DFT results

GGA-PBEsol predicts that orthorhombic Sc4KCs3Te8 in #44 has a formation energy per atom of -1.2 eV atom⁻¹. BEEF-vdW gives Si_Ge (site 1 of 3) in orthorhombic CuIr3Sr2Ge4 in #21 (site fraction 1/12) a substitution energy E_sub of -0.4 eV. r²SCAN predicts that Sn_Si in trigonal TiSi2 in #153 (site fraction 1/18) has a length of lattice vector a of 4.751 Å, a c-axis lattice parameter of 6.613 Å, an average of the 10 shortest interatomic distances from the doping site of 2.763 Å and a change in cell volume per atom of 2.780 %. HSE gives the (101) surface of LuAu4 in I4/m (10.5 Å film) a work function of 4.7 eV. HSE predicts that a (100) slab of orthorhombic Ni5ZrB2 in #71 (film 8.4 angstroms in thickness) has a work function of 4.4 eV. HSE12 predicts that a (010) slab of monoclinic Sn2Ag2Ba3 in #12 (film 12.4 angstroms in thickness) has a work function of 2.6 eV. HSE predicts that neutral V_At in monoclinic MnAt2 in #12 (36-atom supercell) has a largest atomic spin magnetic moment of 4.563 μ_B. PET-MAD-S 1.6 (machine-learned potential) gives LaPd5Al2 in I4/mmm a formation energy per atom of -0.9 eV atom⁻¹. GGA-PBEsol predicts that orthorhombic ZnSrSb2 in #62 has an average volume per atom of 27 Å^3/atom. In experiments on it, the volume is 28.08 Å³/atom (diffraction). PET-OMAD-S (machine-learned potential) predicts that the (101) surface of Zr4RuRh in P4/mmm (9.4 Å film) has a surface formation energy of 2.0 J/m^2. GGA-PBEsol predicts that neutral Cd_i in rhombohedral In2Cd2O5 in #160 (vs. pure elements, 36 atoms/cell) has an energy of formation of 1.9 eV. r²SCAN predicts that orthorhombic NbZrCo4Ge4 in #65 has a ρ_calc of 8.413 g cm⁻³, a mean nearest-neighbour distance of 2.400 Å, a length of lattice vector a of 5.284 Å, a b-axis lattice constant of 10.04 Å, a c-axis lattice parameter of 5.286 Å and a Zr–neighbour distance averaged over the 16 closest atoms of 3.021 Å.